* rhombohedral CaNbP2 (calcium niobium phosphide) [R-3m]: MS0 DOS near EF (about ±0.2 eV) 0.543 states/eV per atom, average electron speed at the Fermi level 3.970 10⁵ m/s
* rhombohedral In2GaAl2N5 (indium gallium aluminum nitride) [R3m], -1% uniaxial strain along [1-100]: SevenNet-0 (machine-learned potential) strain-induced change in total energy 0.820 meV atom⁻¹, applied uniaxial stress (σ > 0 for tension) -2.013 GPa
* Ba2AlNbO6 [Fm-3m]: DFT (r2SCAN) frequency of the lowest Γ-point optical mode (negative values denote imaginary frequencies) 139.5 1/cm, lattice thermal conductivity (κxx + κyy + κzz)/3 at 300 K 8.436 W/(m·K), mean κ_lat of the monoisotopic crystal at T = 300 K 8.470 W/(m·K)
* trigonal Ga4Al2As5Sb [P3m1]: hybrid DFT (HSE06) formation energy -0.4 eV per atom
* hcp cadmium [P6_3/mmc], at 6 GPa: optB86b-vdW (remark: doubtful: the k-mesh, or the interpolation on it, may be too coarse) ab-plane ρ × λ 10.59 10⁻¹⁶ Ω m², ρλ along the c-axis 7.274 10⁻¹⁶ Ω m²
* tetragonal Cs5CuO2Te [P4/mmm]: r2SCAN+D3(BJ)-ATM (remark: doubtful) static εr 10
* tetragonal Mg3TaIr4 intermetallic [P4/mmm]: DFT (r2SCAN) electron-phonon resistivity at 300 K 4 μΩ-cm
* orthorhombic In3GaAs3Sb [Pmm2]: DFT (PBEsol) calculated E_gap 0.0 eV
* cubic Zr3TaN (zirconium tantalum nitride) [Pm-3m], on the lattice of Ti3TaN: DFT (LDA) calculated E_gap 0.0 eV
* monoclinic SrCaSn4Se6 (strontium calcium tin selenide) [C2/m]: DFT (PBEsol) orientationally averaged effective hole mass (harmonic average) 0.128 m_e, VRH shear modulus G 27.17 GPa, aggregate Young's modulus Y (VRH) 69.37 GPa, highest Γ-point phonon frequency of the simulation cell 192.2 1/cm, alloy formation enthalpy from the Immm parent compounds CaSn2Se3 and SrSn2Se3 -0.690 meV atom⁻¹, Poisson's ratio (Voigt–Reuss–Hill average) 0.277
* orthorhombic La4NiIn3 intermetallic [Pmm2]: DFT (r2SCAN) (remark: without LO-TO splitting) highest-frequency Γ mode without LO–TO splitting 156 1/cm
* monoclinic YInGe2O7 [C2], -2% biaxial strain in the (001) plane: DFT (r2SCAN) calculated minimum direct band gap 3.789 eV
* monoclinic Pd4InGaAl4 intermetallic [C2/m]: DFT (PBEsol) cell volume per atom 17 Å3/atom
* rhombohedral CaYB2O6 [R-3]: hybrid DFT (HSE06) formation energy -2.8 eV per atom
* monoclinic silver antimonate [C2/m]: hybrid DFT (HSE06) calculated minimum direct band gap 1.693 eV [measured: AgSbO3 (Fd-3m): band gap 2.3 eV (powder, spectroscopic ellipsometry)]
* TaNb5Co2 [I4/mmm]: DFT (PBEsol) volumetric mass density 10.08 g/cm^3, mean NN distance 2.708 Å, lattice parameter a 4.521 Å, c 12.30 Å, mean Co-site bond distance (CN = 8) 2.687 Å
* monoclinic NaH2I [P2_1/m]: r2SCAN+D3(BJ) effective mass of electrons 0.54 m_e
* NaAgPtCl6 [P312]: DFT (PBEsol) (remark: doubtful) effective mass of electrons 1.80 m_e
* rhombohedral Li2Cd2PAs [R3m]: DFT (r2SCAN) lattice thermal conductivity (κxx + κyy + κzz)/3 at 300 K 4.105 W/(m·K), lattice thermal conductivity κ⊥ (normal to c) at 300 K 4.285 W/(m·K), c-axis component of the lattice thermal conductivity tensor at 300 K 3.745 W/(m·K), mean κ_lat of the monoisotopic crystal at T = 300 K 4.181 W/(m·K)
* tetragonal Mo8Pd intermetallic [I4/mmm]: DFT (PBEsol) calculated E_gap 0.0 eV
* orthorhombic platinum digermanide [Pnnm], +2% biaxial strain in the (001) plane, other dimensions held: hybrid DFT (HSE06) calculated E_gap 0.0 eV [measured: unstrained PtGe2 (Pnnm): band gap 0 eV (metallic, no gap)]
* orthorhombic Ca2Si3 (calcium silicide) [Immm]: SOGGA formation energy -0.4 eV per atom
* tetragonal LaTiPt2Zn intermetallic [I-4m2], +2.25% biaxial strain in the (100) plane: DFT (r2SCAN) calculated E_gap 0.0 eV
* rhombohedral Na2PbHgCl6 (sodium lead mercury chloride) [R3], -1.5% uniaxial strain along [1-100]: rSCAN calculated minimum direct band gap 3.065 eV
* orthorhombic RbKH2I4 [I222]: DFT (PBEsol) (remark: doubtful) effective mass of electrons 0.29 m_e
* monoclinic LaAlSeS [Pm], -0.8% biaxial strain in the (001) plane: DFT (PBEsol) (remark: without LO-TO splitting) highest-frequency Γ mode without LO–TO splitting 319 1/cm
* tetragonal Cs2MgBr4 (cesium magnesium bromide) [I4/mmm]: DFT (r2SCAN) average high-frequency dielectric constant 2.813, directionally averaged long-wavelength refractive index 1.677, double refraction (ne − no) -0.021
* trigonal Hf3TiSe5Te3 [P3m1]: PBEsol+DMFT highest long-lived on-site d-electron moment in the paramagnetic (PM) phase 0.105 μB, largest instantaneous d-electron local moment 1.494 μB, quasiparticle mass renormalisation 1.084
* tetragonal ditantalum silicide [I4/mcm], +1.2% biaxial strain in the (110) plane: hybrid DFT (HSE06) frequency of the lowest Γ-point optical mode (negative values denote imaginary frequencies) 92.19 1/cm
* monoclinic W4S6TeSe [Cm]: GFN1-xTB (tight binding) (remark: doubtful: it relaxed to a cell whose proportions differ from the given one's by over 8%) orientationally averaged effective hole mass (harmonic average) 0.489 m_e, VRH shear modulus G 51.88 GPa, aggregate Young's modulus Y (VRH) 127.0 GPa, highest Γ-point phonon frequency of the simulation cell 427.3 1/cm, Poisson's ratio (Voigt–Reuss–Hill average) 0.224
* MgLa2Y [P4/mmm]: hybrid DFT (HSE06) calculated E_gap 0.0 eV
* SrPbLaTaO6 [Cm]: mBJ (remark: doubtful) orientationally averaged effective hole mass (harmonic average) 2.518 m_e